Q: What does DFT-PBEsol give for Sr3Zr3In2N2 [P-4m2] ((001) biaxial strain, ε = -2.4%)?
A: The theoretical band gap is 0.00 eV.

Task: estimate the r²SCAN0 result for anatase titanium(IV) oxide [I4_1/amd] ((001) biaxial strain, ε = +1.5%).
Answer: theoretical band gap 4.55 eV
Experimentally, unstrained TiO2 (anatase, I41/amd) has a band gap of 3.23 eV.

Q: What does DFT-PBE give for BaNi2As2 [C2/m] ((001) biaxial strain, ε = +1%)?
A: The theoretical band gap is 0.00 eV.
In experiments on unstrained BaNi2As2 (C2/m), the band gap is 0 eV (a metal, no gap).

Task: estimate the SCC-DFTB (tight binding) result for metallic silver [C2/m] ((001) biaxial strain, ε = +2.4%).
Answer: theoretical band gap 0.00 eV
When unstrained Ag (phase not stated) is measured, the band gap is 0 eV (a metal, no gap).

Task: estimate the DFT-PBEsol result for In4Al2P3Sb3 [P3m1] (uniaxial strain ε = +1.5% along [0001]).
Answer: theoretical band gap 0.00 eV

Task: estimate the DFT-PBEsol result for Ruddlesden-Popper Ba2ZrS4.
Answer: theoretical band gap 0.54 eV

Q: What does AM05 give for LiCrSi2O6 [C2/c] (moments aligned ferromagnetically)?
A: The theoretical band gap is 1.60 eV.

Q: What does PBE+D3(BJ) give for BiTaTe4 [Pmn2_1]?
A: The theoretical band gap is 0.00 eV.

Q: What does DFT-PBEsol give for CuRuCoNi [F-43m]?
A: The theoretical band gap is 0.00 eV.

Task: estimate the GLLB-SC result for ordered SnGe1.5Si0.5N4 [Pm].
Answer: theoretical band gap 2.52 eV

Q: What does DFT-PBEsol give for Co2PdNi2 [R-3m] ((0001) biaxial strain, ε = -1%)?
A: The theoretical band gap is 0.00 eV.

Task: estimate the DFT-HSE06 result for KLaTi2O6 [P4/mmm].
Answer: theoretical band gap 3.33 eV

Q: What does BLYP give for AgPdNi2Si4 [Pm]?
A: The theoretical band gap is 0.00 eV.

Task: estimate the GW (G0W0 from PBE) result for InGaP2 [P3m1].
Answer: theoretical band gap 1.39 eV
When InGaP2 (alloy, F-43m) is measured, the band gap is 1.9 eV (295 K).

Q: What does HSE06@PBE give for ordered In0.5Al0.5N [Cm]?
A: The theoretical band gap is 2.31 eV.
As measured, In0.5Al0.5N (alloy, wurtzite, P63mc) has an optical gap of 2.56 eV (film, sputtered on sapphire, degenerate n-type 10^20-10^21 cm-3, Burstein-Moss shifted).

Task: estimate the DFT-r2SCAN result for ordered Cd0.5Zn0.5Te [P3m1].
Answer: theoretical band gap 1.22 eV